Calculated properties

[SevenNet-0 (machine-learned potential)] La3As2Se (Immm, No. 71): bulk modulus B = 66 GPa
[HSE06+D3] MoCl6 (P-31m, No. 162), external pressure of 0.5 GPa: volume change = -5.826 %
[SevenNet-l3i5 (machine-learned potential)] KCuO (I4/mmm, No. 139), -3% biaxial strain parallel to (001): cell volume per atom = 19.4 Å3/atom [experiment: unstrained KCuO (I4/mmm): volume = 19.82 Å³/atom (diffraction)]
[MEAM (force field)] Mn4FeNi3 (Fmm2, No. 42): cell volume per atom = 11.8 Å3/atom
[PBEsol+D4+SOC] RbK4AgSb2 (R-3m): direction-averaged hole mass mh (harmonic mean) = 0.704 mₑ, arithmetic mean of the Voigt and Reuss shear moduli = 6.30 GPa, VRH-averaged elastic modulus E = 16.88 GPa, single-crystal elastic constant C11 = 33.63 GPa, single-crystal elastic constant C12 = 13.20 GPa
[GAM] TiVRhPt (Pmmm): cell volume per atom = 14.7 Å3/atom
[DFT (r2SCAN)] YNb2Al4 (I4/mmm, No. 139): density of states N(E) averaged over approximately EF ± 0.2 eV = 0.473 states/eV per atom
[HSE12] Lu2HfN3 (P-3m1, No. 164): computed bandgap energy = 0.00 eV
[DFT (r2SCAN)] KLiZnTe2 (I-4m2, No. 119): formation enthalpy = -1.01 eV atom⁻¹
[DFT (PBEsol)] RbCsMgBrCl3 (I4mm), +2% biaxial strain in the (001) plane (remark: without LO-TO splitting): top zone-centre optical mode = 280 cm^-1
[MACE-MPA-0 (machine-learned potential)] Ru2CoAl4 (R-3m, No. 166): bulk modulus B = 159 GPa
[DFT (r2SCAN)] TaW3Nb2 (Cmm2, No. 35): λe-ph = 0.615, electron MFP at 300 K = 7.464 nm
[HSE06+D3(BJ)] alpha-NSe: lowest q = 0 optical phonon frequency ν_opt (minus sign if imaginary) = 43.61 cm^-1
[hybrid DFT (HSE06)] Pd3In (Pm-3m, No. 221), -0.75% biaxial strain parallel to (111) (remark: without LO-TO splitting): top zone-centre optical mode = 200 cm^-1
[PET-OMAD-S (machine-learned potential)] RbCdClBr2 (P2_1/m, No. 11), +0.75% biaxial strain parallel to (001): strain energy per atom = 0.215 meV atom⁻¹, direction-averaged in-plane stress σip (positive for tension) = 0.144 GPa
[r2SCAN+rVV10] CuGaGe (F-43m, No. 216): cell volume per atom = 16.1 Å3/atom